Al4PAs3 in Pmm2, No. 25; PBE; density: 3.299 g/cm³; mean distance to the nearest neighbour: 2.438 Å
CuCrTiSe4 in Ima2, No. 46; MACE-MPA-0 (machine-learned potential) (remark: doubtful); shear modulus (Hill average): 24.43 GPa; Young's modulus (Hill average): 65.37 GPa; Poisson's ratio (Hill average): 0.338; longitudinal speed of sound in a polycrystal: 4.268 km/s; transverse speed of sound in a polycrystal: 2.111 km/s; elastic Debye temperature: 256.8 K
InGaAl2Sb4 in Cm, No. 8; PBE; volume: 31.7 Å³/atom
GeSiO4 in P21/c, No. 14, uniaxial strain ε = +1.5% along [001]; r2SCAN; lattice constant a: 5.125 Å; lattice constant b: 4.279 Å; lattice constant c: 5.182 Å; density: 5.298 g/cm³; mean distance to the nearest neighbour: 1.786 Å; shortest distance from Ge to its first shell of neighbours: 1.865 Å
CoCu in Cmmm, No. 65; PBEsol; volume: 10.9 Å³/atom
stishovite (SiO2); MACE-MPA-0 (machine-learned potential); volume: 8.1 Å³/atom [observed: volume = 7.77 Å³/atom (diffraction)]
HfTi4CN4 in Imm2, on the lattice of HfZr4CN4; LDA; density of states within about 0.2 eV of the Fermi level: 0.444 states/eV per atom
HfWN2 in P3m1, No. 156; PBE; density of states within about 0.4 eV of the Fermi level: 0.327 states/eV per atom
Ga2PAs in Pm, No. 6, (010) in-plane biaxial strain of +2.4%, no out-of-plane cell relaxation; PBE (remark: doubtful: the gap is so narrow that the bands may be inverted); electron effective mass: 0.03 m_e
CuSn in P6/mmm, No. 191; r2SCAN+rVV10; volume: 18.9 Å³/atom [observed: CuSn (P63/mmc): volume = 19.33 Å³/atom (diffraction)]
Mg3ZnO4 in P4/mmm, No. 123, uniaxial strain ε = -3% along [001]; HSE06@PBE; calculated smallest direct gap: 5.812 eV
Sr2PbSnO6 in P4/mmm, No. 123; rSCAN (remark: doubtful: it includes the strain energy of another functional's geometry); formation energy: -2.18 eV/atom